DFT results

r2SCAN run on hexagonal N5 Ta2 Ti3 [P-6m2] finished: crystal density = 9.357 g/cm³, mean nearest-neighbor separation = 2.175 angstrom, lattice parameter along the a axis = 2.916 angstrom, unit-cell parameter c = 13.87 angstrom, average nearest-neighbor distance at the 6-coordinate Ti site = 2.173 angstrom
SevenNet-l3i5 (machine-learned potential) run on monoclinic P2 Sc3 Se2 [C2/m] finished: compression modulus = 60 GPa
PBEsol run on rhombohedral Al1 Co1 Ir1 Ta1 [R3m] finished: net magnetization = 0.00 μB per atom
r2SCAN run on PdPtNi2GeSi [P4mm], -2.4% uniaxial strain along [110], other dimensions held (remark: without LO-TO splitting) finished: highest optical phonon frequency at Γ = 426 cm^-1
r2SCAN+D3(BJ) run on 2H-SnS2 [P-3m1], -2% uniaxial strain along [1-100] finished: lattice parameter along the a axis = 3.608 angstrom, unit-cell parameter c = 5.978 angstrom, crystal density = 4.448 g/cm³, mean nearest-neighbor separation = 2.543 angstrom, shortest S nearest-neighbour distance = 2.543 angstrom, longest S bond length in the first coordination shell = 2.571 angstrom [experimental value: unstrained SnS2 (P-3m1): density = 4.5 g/cm³ (288 to 298 K); unstrained SnS2 (trigonal layered, P-3m1): a = 3.646, c = 5.893 Å (single crystal, single-crystal XRD)]
r2SCAN run on orthorhombic Ge3 Si1 Sn4 [Pmm2], +4.5% shear strain between [001] and [100] finished: lowest optical phonon frequency at Γ (imaginary shown as negative) = 34.94 cm^-1
PET-MAD-S 1.6 (machine-learned potential) run on hexagonal Cu1 S7 Y3 Zr1 [P6_3mc] finished: ΔE_f = -1.98 eV atom⁻¹
PBEsol run on ZrWC [P-62m] finished: theoretical bandgap energy = 0.00 eV
r2SCAN run on rhombohedral Ac1 F6 Ga1 [R-3m], at 8 GPa finished: lowest optical phonon frequency at Γ (imaginary shown as negative) = -100.0 cm^-1, mean electronic dielectric constant ε_∞ = 2.543, zero-frequency electronic refractive index (directional average) = 1.595, birefringence Δn (n_e − n_o) = 0.021
r2SCAN run on La2IrAg [P21/m] finished: density of states within about 0.4 eV of the Fermi energy = 0.701 states/eV per atom
PBEsol run on rhombohedral Al5 As2 Bi1 P2 [R3m] finished: ΔE_f = -0.32 eV atom⁻¹
r2SCAN run on tetragonal Nb3 Ni2 [I4/mmm], on the lattice of Nb3Pd2 finished: mean nearest-neighbor separation = 2.795 angstrom, average nearest-neighbor distance at the 12-coordinate Ni site = 2.810 angstrom
PBEsol run on tetragonal As1 Cu1 Mn1 [P4/nmm], -2% biaxial strain in the (001) plane (remark: not the ground state) finished: lattice parameter along the a axis = 3.468 angstrom, unit-cell parameter c = 6.479 angstrom, crystal density = 8.241 g/cm³, mean nearest-neighbor separation = 2.394 angstrom, shortest Cu nearest-neighbour distance = 2.453 angstrom, longest Cu bond length in the first coordination shell = 2.504 angstrom [experimental value: As1 Cu1 Mn1 (P4/nmm): a = 3.82, c = 6.318 Å (film, X-ray diffraction)]
r2SCAN0 run on rhombohedral Al1 B2 Ga1 O7 Sr1 [R3], +1.5% biaxial strain in the (0001) plane finished: theoretical minimum direct band gap = 7.196 eV, strain energy = 3.788 meV per atom, direction-averaged in-plane stress σ_ip (positive for tension) = 2.876 GPa
r2SCAN+D3(BJ)+SOC run on alpha-oxygen, at 6 GPa finished: net magnetization = 1.00 μB per atom
MACE-MPA-0 (machine-learned potential) run on YNi3Ag2 [P6/mmm] finished: shear modulus (VRH average) = 53.21 GPa, E_VRH = 139.4 GPa, elastic stiffness constant C11 = 208.2 GPa, elastic stiffness constant C12 = 95.48 GPa, elastic stiffness constant C13 = 68.04 GPa, elastic stiffness constant C33 = 223.9 GPa
r2SCAN run on tetragonal B1 Cu2 Ga1 Se4 [I-4] finished: ΔE_f = -0.37 eV atom⁻¹
LDA run on L12-ordered Fe3Pt, +2.4% biaxial strain in the (110) plane finished: density of states within about 0.2 eV of the Fermi energy = 1.272 states/eV per atom, Fermi-surface average of v_F = 2.806 10⁵ m/s, spin polarization near E_F = -47.01 %, maximum local spin moment = 2.621 Bohr magnetons [experimental value: unstrained Fe3Pt (Cu3Au type, Pm-3m): ordered moment = 2.7 μB (for Fe, 4.2 K, atomically ordered)]
LDA run on full-Heusler Co2FeAl, -3% biaxial strain in the (001) plane finished: net magnetization = 1.14 μB per atom [experimental value: unstrained Co2FeAl (L2_1 Heusler, partly disordered, Fm-3m): saturation moment per atom = 1.323 μB (SQUID magnetometry)]
PBEsol run on Hg3S2Te [R3m] finished: elastic stiffness constant C44 = 10.83 GPa, Poisson's ratio (Hill) = 0.380, polycrystalline longitudinal sound velocity = 2.975 km s⁻¹, transverse elastic wave velocity in the polycrystal = 1.308 km s⁻¹, Debye characteristic temperature from elastic data = 144.4 K
PET-OMAD-S+D3(BJ) (machine-learned potential) run on tetragonal Cd1 Mg2 Se4 Zn1 [I-42m] finished: mean atomic volume = 24.8 Å^3/atom
vdW-DF-cx run on hexagonal Al1 As1 H1 Na1 [P6_3mc] finished: mean atomic volume = 18.8 Å^3/atom
PET-OMat-S (machine-learned potential) run on SnGe4C [I-4m2] (remark: doubtful: the cell is unstable against strain in DFT) finished: compression modulus = 67 GPa
HSE06 run on rhombohedral Br6 In2 K1 La1 [R3] finished: lowest optical phonon frequency at Γ (imaginary shown as negative) = 34.02 cm^-1